Calculated properties

We ran PET-MAD-S 1.6 (machine-learned potential) on RbAgF3 (I4/mcm) (remark: doubtful) and found that its cell volume per atom is 16.6 Å³/atom. Measurements on it find a volume of 16.94 Å³/atom (diffraction).
We ran EAM (force field) on hcp Cu (P63/mmc) and found that its cell volume per atom is 12.0 Å³/atom. When Cu (Fm-3m) is measured, the volume is 11.81 Å³/atom (diffraction).
We ran revPBE on Cd5ZnO6 (C2/m) and found that its cell volume per atom is 13.4 Å³/atom.
When Cs2SnCl6 (I4/mmm) is calculated with DFT (PBEsol), the cell volume per atom is 30.6 Å³/atom. Experimentally, Cs2SnCl6 (Fm-3m) has a volume of 30.77 Å³/atom (diffraction).
When ordered Hf1.5Ti0.5CN (P4mm) is calculated with r2SCAN meta-GGA, the cell volume per atom is 11.6 Å³/atom.
When ordered AlP0.5As0.25Sb0.25 (Pm) is calculated with PET-OMat-S+D3(BJ) (machine-learned potential), the cell volume per atom is 22.9 Å³/atom.
We ran MACE-MPA-0 (machine-learned potential) on Sn3Ge4Si2C (Cm) and found that its cell volume per atom is 23.3 Å³/atom.
When Mg2Zn2SiGeO8 (Imm2) is calculated with DFT (PBE), the cell volume per atom is 10.2 Å³/atom.
When 1T-hafnium diselenide is calculated with CHGNet 0.3.0+D3(BJ) (machine-learned potential), the cell volume per atom is 23.9 Å³/atom.
We ran r2SCAN meta-GGA on 4H-Ge (P63/mmc) and found that its cell volume per atom is 22.9 Å³/atom. When Ge (Fd-3m) is measured, the volume is 22.64 Å³/atom (298 K, diffraction).
We ran PBE+D3(BJ) on BiSbTe3 (Cm) and found that its cell volume per atom is 32.6 Å³/atom.
When ordered Ga0.5Al0.5P (P-4m2) is calculated with SevenNet-0 (machine-learned potential), the cell volume per atom is 20.9 Å³/atom.
We ran DFT (PBEsol) on diiron arsenide (P4/nmm) and found that its cell volume per atom is 12.3 Å³/atom. Experimentally, it has a volume of 13.10 Å³/atom (diffraction).
We ran DFT (PBEsol) on NiFe (R-3m) and found that its cell volume per atom is 10.8 Å³/atom. In the lab, NiFe (P4/mmm) shows a volume of 11.49 Å³/atom (diffraction).
We ran DFT (PBE) on ordered Mg0.5Hg1.5GeSe4 (C2) and found that its cell volume per atom is 27.9 Å³/atom.
We ran DFT (PBEsol) on PtNiAl2 (I4/mmm) and found that its cell volume per atom is 13.2 Å³/atom.